Sn2Ge9Si [P3m1]
functional: HSE06 hybrid DFT
average volume per atom: 24.6 A^3/atom

LiHgBr3 [C2/m], -0.5% biaxial strain in the (001) plane
functional: HSE06+D3(BJ)
average volume per atom: 27.6 A^3/atom

Li3Zn [#139]
functional: DFT-LDA
average volume per atom: 14.8 A^3/atom

BeZn2Te3 [#156]
functional: DFT (PBEsol)
average volume per atom: 25.9 A^3/atom

ordered MgSe0.75Te0.25 [#160]
functional: PET-OMat-S (machine-learned potential)
average volume per atom: 28.7 A^3/atom

Ta2MoSe4Te2 [#156]
functional: r2SCAN+rVV10
average volume per atom: 24.1 A^3/atom

ordered AlAs0.2Sb0.8 [#160], at p = 1.5 GPa
functional: AM05
average volume per atom: 27.4 A^3/atom

Hf4AgN2S [#187]
functional: optB88-vdW
average volume per atom: 15.3 A^3/atom

Ba2WO5 [#62], uniaxially strained by +2% along [001]
functional: PET-MAD-S 1.6 (machine-learned potential)
average volume per atom: 15.5 A^3/atom

Sc6Co3InGa2 [#65]
functional: PET-OMat-S (machine-learned potential)
average volume per atom: 17.8 A^3/atom

AgCuSc2S4 [#121]
functional: DFT (PBEsol)
average volume per atom: 21.6 A^3/atom

zinc blende cadmium(II) telluride [#216], uniaxially strained by -1.6% along [110]
functional: PBEsol+D3
average volume per atom: 33.5 A^3/atom
expt.: unstrained CdTe (F-43m): volume 34.01 Å³/atom (diffraction)

AuInSTe [#9]
functional: r2SCAN meta-GGA
remark: doubtful: two programs disagree under PBEsol
average volume per atom: 29.7 A^3/atom

RbHS [P21/m], +0.75% biaxial strain in the (010) plane
functional: PET-MAD-S 1.6 (machine-learned potential)
average volume per atom: 26.5 A^3/atom

Mg3IrAu2 [#123]
functional: r2SCAN+D3(BJ)-ATM
average volume per atom: 16.3 A^3/atom

Sr3Ca3Ag4Zn2 [#12]
functional: HSE12
average volume per atom: 28.6 A^3/atom